First-principles data

* tetragonal Pd4Na3P (space group P4/mmm, #123): DFT (r2SCAN) volume 23.0 Å³/atom
* monoclinic Au2CsF7 (space group C2, #5): DFT (r2SCAN) volume 20.6 Å³/atom
* monoclinic ordered Sr0.5Ca3.5Pd (space group C2/m, #12): DFT (r2SCAN) volume 35.2 Å³/atom
* hexagonal Bi2NaCl3 (space group P6/mmm, #191): DFT (r2SCAN) volume 27.2 Å³/atom
* B2 ZnLu: DFT (r2SCAN) volume 20.9 Å³/atom; vs lab value: volume 21.27 Å³/atom (diffraction)
* tetragonal SnTh2O2 (space group I4/mmm, #139): DFT (PBEsol) volume 20.1 Å³/atom
* tetragonal CuCa2LiSb4 (space group P-4m2, #115): r2SCAN+rVV10 volume 24.1 Å³/atom
* hexagonal Pt3Y7 (space group P63mc, #186): DFT (r2SCAN) volume 26.9 Å³/atom
* scheelite-type RbTcO4 (space group I41/a): DFT (r2SCAN) volume 18.7 Å³/atom; vs lab value: volume 18.70 Å³/atom (diffraction)
* orthorhombic Tl2SeS2 (space group Imm2, #44): DFT (r2SCAN) volume 28.0 Å³/atom
* trigonal ZrS2 (zirconium disulfide) (space group P-3m1, #164): HSE06+D3 volume 21.4 Å³/atom
* hexagonal WHfSi (space group P-62m, #189): rev-vdW-DF2 volume 16.4 Å³/atom
* orthorhombic CdGeSeBr2 (space group Cmcm, #63): DFT (r2SCAN) volume 30.1 Å³/atom
* Bi4Re2O13 (space group P21): r2SCAN+rVV10 volume 15.8 Å³/atom
* orthorhombic NaOH·2H2O (space group Amm2, #38): r2SCAN+rVV10 volume 7.8 Å³/atom
* KHCl2 (space group Pnnm): DFT (r2SCAN) volume 28.1 Å³/atom
* rhombohedral CaGeF (space group R-3m, #166): DFT (r2SCAN) volume 18.6 Å³/atom
* cubic Al2MgTe4 (space group Fd-3m, #227): r2SCAN+rVV10 volume 28.7 Å³/atom
* BaTe2Br (space group Cmcm): r2SCAN+rVV10 volume 33.9 Å³/atom
* rhombohedral ZrCl (zirconium monochloride) (space group R-3m, #166): r2SCAN+rVV10 volume 22.6 Å³/atom; vs lab value: volume 22.37 Å³/atom (diffraction)
* monoclinic SrN (strontium mononitride) (space group C2/m, #12): rev-vdW-DF2 volume 21.0 Å³/atom
* NaCaNi2O4 (space group P2/m): DFT (r2SCAN) volume 10.4 Å³/atom
* tetragonal BeNiTa4 (space group P4/mcc, #124): DFT (r2SCAN) volume 15.1 Å³/atom
* elpasolite LuKCs2F6: DFT (r2SCAN) volume 20.5 Å³/atom
* tetragonal YSb2O4I (space group P4/mmm, #123): r2SCAN+rVV10 volume 17.1 Å³/atom
* hexagonal Ru6ScP4 (space group P-6m2, #187): DFT (r2SCAN) volume 13.6 Å³/atom
* orthorhombic CsP5 (space group Imm2, #44): DFT (r2SCAN) volume 34.6 Å³/atom
* orthorhombic Hg6SrTe (space group Cmcm, #63): r2SCAN+rVV10 volume 28.2 Å³/atom
* orthorhombic GaKSbH (space group Pmn21, #31): hybrid DFT (HSE06) volume 25.9 Å³/atom
* cubic Sn6ScY (space group Fm-3m, #225): DFT (r2SCAN) volume 25.2 Å³/atom
* Ti2CF2 MXene: DFT (PBEsol) volume 12.0 Å³/atom
* Ti5ON4 (space group Immm): DFT (r2SCAN) volume 9.5 Å³/atom